{"compound": "RhPoBr", "system": "neutral Br vacancy in a sheet, 36-atom cell", "method": "GGA-PBEsol", "ionisation energy [eV]": 4.30}
{"compound": "Mg₆MnGa₂ intermetallic", "system": "film, in (101̄0) orientation,, about 14 Å thick (on the ordered crystal's own axes), with In for the outermost Ga", "method": "HSE", "computed band gap [eV]": 0.00}
{"compound": "lanthanum copper gallium germanide La₂Cu₃Ga₄Ge", "space_group": "P4̄m2", "system": "neutral Cu vacancy (4-fold site), 40-atom cell", "method": "r2SCAN+SOC", "density of states within about 0.4 eV of the Fermi energy [states/eV per atom]": 0.380}
{"compound": "Y₆AuAg₅ intermetallic", "space_group": "P2/m", "system": "(001) facet, 15.2 Å film", "method": "r²SCAN", "average nearest-neighbor distance [Å]": 3.019, "height difference between the highest and lowest nuclei in the film [Å]": 12.84, "smallest interatomic separation [Å]": 2.986}
{"compound": "NbPd14Zn", "space_group": "P4/mmm", "system": "neutral Pd vacancy (site 4 of 5), 32-atom cell", "method": "HSE", "density of states within about 0.4 eV of the Fermi energy [states/eV per atom]": 0.588}
{"compound": "GaRbSbH", "space_group": "P3m1", "method": "GGA-PBEsol", "electron effective mass m* [m0]": 0.06}
{"compound": "Ga3NAs2", "space_group": "C2221", "system": "Pb substituting for Ga (next to 2 N), 1 in 12", "method": "r2SCAN+rVV10+SOC", "substitution energy E_sub [eV]": 2.19}
{"compound": "La3RhAl3Ge2", "space_group": "P-62m", "method": "PET-OMat-S (machine-learned potential)", "remark": "without LO-TO splitting", "maximum zone-center phonon frequency (no LO-TO splitting) [cm⁻¹]": 287}
{"compound": "ScNa₂SbSe₄", "space_group": "P2/m", "system": "Sn on the Sb site, 1 in 4", "method": "HSE", "remark": "doubtful: it includes the strain energy of another functional's geometry", "substitution energy E_sub [eV]": 0.01}
{"compound": "SnPb₃Se₃Te (110) surface", "space_group": "P4mm", "system": "9.4 Å film", "method": "r²SCAN", "average nearest-neighbor distance [Å]": 2.882, "height difference between the highest and lowest nuclei in the film [Å]": 6.211, "smallest interatomic separation [Å]": 2.696}
{"compound": "ZnSe", "space_group": "R3m", "observed": "ZnSe (F-43m): volume 22.76 Å³/atom (diffraction)", "method": "Stillinger-Weber (force field)", "volume [A^3/atom]": 22.8}
{"compound": "ScV₂ intermetallic", "space_group": "I4/mmm", "system": "(110) facet, 9.0 Å film", "method": "LDA", "remark": "doubtful: it includes the strain energy of another functional's geometry", "surface formation energy [J m-2]": 2.17}
{"compound": "barium lanthanum copper sulfide BaLaCuS₃", "space_group": "Pnma", "system": "Cd on the Cu site, 1 in 8", "method": "HSE", "substitution energy E_sub [eV]": 1.37}
{"compound": "TiNb₅Mo₆ intermetallic", "space_group": "Immm", "system": "(001) facet, 6.8 Å film", "method": "HISS", "E_vac − EF [eV]": 4.84}
{"compound": "ScMnNi4", "space_group": "F-43m", "system": "Li substituting for Ni, 1 in 16", "method": "GGA-PBEsol", "density of states within about 0.4 eV of the Fermi energy [states/eV per atom]": 0.838, "electron spin polarization in an energy window around EF [%]": -31.83, "net spin magnetic moment per cell [Bohr magnetons]": 20.31, "largest local magnetic moment (spin contribution) [Bohr magnetons]": 3.789}
{"compound": "MgRb₂Cl₂I₂ (100) surface", "space_group": "I4/mmm", "system": "7.6 Å film", "method": "HISS+SOC", "EA [eV]": 1.79}